Benchmark for EuZnGeS4 (Fddd)

Volume
- calculated, vdW-DF-cx: 21.76 Å³/atom
- calculated, DFT (PBE): 23.03 Å³/atom
- calculated, r2SCAN+rVV10: 22.3 Å³/atom
- calculated, HSE06 hybrid DFT: 23.56 Å³/atom
- calculated, DFT-LDA: 20.71 Å³/atom
- calculated, r2SCAN+D3: 22.27 Å³/atom
- calculated, r2SCAN+D4: 22.43 Å³/atom
- calculated, r2SCAN meta-GGA: 22.83 Å³/atom
- calculated, revPBE: 24.19 Å³/atom
- calculated, B3LYP: 24.97 Å³/atom
- calculated, PBE0: 23.51 Å³/atom
- calculated, DFT (PBEsol): 21.55 Å³/atom
- calculated, r2SCAN0: 23.28 Å³/atom
- calculated, BLYP: 24.97 Å³/atom
- lab: 23.04 Å³/atom (296 K, diffraction)